monoclinic Cd3Te2Se(001) slab in #9, outermost layer 2 Cd, subsurface Te2Se and, on the other side, outermost layer Cd, subsurface Te2Se; r2SCAN+rVV10; mean surface energy 0.61 J/m²; mean tensile surface stress averaged over directions 0.5 N/m
orthorhombic silver selenate(111) slab in #70, outermost layer Ag, subsurface O; r2SCAN meta-GGA; surface energy 0.31 J/m2
tetragonal Bi2Pt4Ti3Sb2(001) slab in #121, outermost layer half a plane of TiBi2, subsurface 2 Pt; r2SCAN meta-GGA; tensile surface stress averaged over directions 0.6 N/m
cubic Al4SbAs3 in #215, Sb-on-Al antisite defect; r2SCAN+rVV10 with HSE06 band edges; unpaired electrons (charge +2) 0.00; unpaired electrons (charge +1) 1; unpaired electrons (charge 0) 0.00
wolframite indium niobate, N substitutional on O, site 4g at 0.29 0.4 0.06; r2SCAN with HSE06 band edges; emission width at 300 K (electron capture at charge 0) 0.65 eV
γ-tricalcium phosphate, Mg substitutional on Ca, site 3a at 0 0 0; r2SCAN with HSE06 band edges; transition level above valence band (0/-4) 6.59 eV; transition level below conduction band (0/-4) 0.90 eV
monoclinic V3RbO8(001) slab in #11, outermost layer Rb, subsurface 2 O; r2SCAN meta-GGA; outer atoms move out from slab middle (Rb) -0.28 Å
cubic Laves phase Co2Sc(100) slab, outermost layer half a plane of Co, subsurface Sc; r2SCAN meta-GGA; surface energy 2.12 J/m2
wurtzite-stannite Cu2CdGeS4 in Pmn21, Cr on Cu's site; DD-RSH-CAM; transition level below conduction band (+1/0) 0.61 eV
LaRu2B2 in Fddd, (001) surface, ending in Ru over LaB2; r2SCAN meta-GGA; surface energy 2.04 J/m2
rhombohedral silver aluminium selenide(01-18) slab in #166, outermost layer Se, subsurface AgAl, from the bulk band edges; HSE06 hybrid DFT; ionization energy 6.59 eV
rhombohedral BiIn6(11-20) slab in #148, outermost layer In, subsurface In and In; r2SCAN meta-GGA; work function 3.90 eV
WMn2B4 in Immm, (112) surface, ending in B over MnB; r2SCAN meta-GGA; outer atoms move out from slab middle (B) -0.07 Å
monoclinic SnHf3O8 in #3, Sn interstitial; r2SCAN with HSE06 band edges (remark: further charges may be stable); transition level above valence band (+4/+2) 3.32 eV; transition level below conduction band (+4/+2) 2.19 eV; transition level above valence band (+2/0) 4.18 eV; transition level below conduction band (+2/0) 1.32 eV
orthorhombic chromium antimony triselenide(001) slab in #62, outermost layer Se, subsurface Sb, from the bulk band edges; r2SCAN+rVV10; ionization energy 5.21 eV
monoclinic Ca4SrSe5(31-2) slab in #12, outermost layer Ca4SrSe5, subsurface Ca4SrSe5; r2SCAN+rVV10; tensile surface stress averaged over directions 0.9 N/m
monoclinic Cu3KTe2 in #12, Sb substitutional on Te, site 4i at 0.2 0 0.7; HSE06 hybrid DFT; transition level above valence band (0/-1) 0.03 eV; transition level below conduction band (0/-1) 1.33 eV
rhombohedral gallium fluoride(11-20) slab, outermost layer half a plane of F, subsurface half a plane of F and F, from the bulk band edges; HSE06 hybrid DFT; electron affinity 5.81 eV
MgZn2(AsO4)2 in P21/c, Li on Mg's site; HSE06 hybrid DFT (remark: further charges may be stable); transition level above valence band (0/-1) 0.80 eV; transition level below conduction band (0/-1) 4.09 eV
orthorhombic AlSr3Sb3 in #64, Sb interstitial; r2SCAN+rVV10 with HSE06 band edges; zero phonon line (electron capture at charge 0) 0.53 eV; relaxation energy (electron capture at charge 0) 0.54 eV; mean phonon energy (electron capture at charge 0) 12 meV; lower bound on the Huang Rhys factor (electron capture at charge 0) 45.7; classical barrier to nonradiative capture (electron capture at charge 0) 0.00 eV
monoclinic AuSbTe(001) slab in #15, outermost layer Sb, subsurface Au; r2SCAN+rVV10; work function 4.56 eV
B3 aluminum phosphide, S substitutional on P; HSE06 hybrid DFT (remark: further charges may be stable); transition level above valence band (+1/0) 2.24 eV; transition level below conduction band (+1/0) 0.05 eV
tetragonal AuZrHf(101) slab in #107, outermost layer Au, subsurface Hf; r2SCAN meta-GGA; work function 4.26 eV
La9AlSn2 in P4/mmm, (001) surface, ending in LaSn over 2 La and LaSn; r2SCAN meta-GGA; work function 2.63 eV
rhombohedral CuBiF6(01-12) slab in #148, outermost layer F, subsurface 2 F; r2SCAN meta-GGA; moment within spheres of topmost atoms (Cu) 1.19 μB
MgW0.25Mo0.75O4 in #13, statistically disordered mixed crystal; r2SCAN meta-GGA; volume 10.9 Å³/atom
monoclinic silver monofluorophosphate(001) slab in #15, outermost layer half a plane of Ag, subsurface F; r2SCAN meta-GGA; surface energy 0.24 J/m2
monoclinic tin(II) iodide(001) slab in #12, outermost layer half a plane of Sn, subsurface I, from the bulk band edges; r2SCAN+rVV10; ionization energy 5.34 eV; vs experimental value: SnI2 (C2/m): ionisation energy 5.64 eV (film, UPS)
WS2 in P-6m2, (0001) surface, ending in S over W, S, S, W, S and S; r2SCAN+rVV10; computed gap at face 1.22 eV
cubic tin disulfide in #227, neutral S monovacancy, S-rich; r2SCAN meta-GGA; defect formation energy 2.07 eV
Heusler GaMnIr2(100) slab, outermost layer half a plane of MnGa, subsurface 2 Ir; r2SCAN meta-GGA; tensile surface stress averaged over directions 3.7 N/m
pyrite-type platinum diarsenide, Se substitutional on As; HSE06 hybrid DFT (remark: further charges may be stable); transition level above valence band (+1/0) 0.61 eV; transition level below conduction band (+1/0) 0.00 eV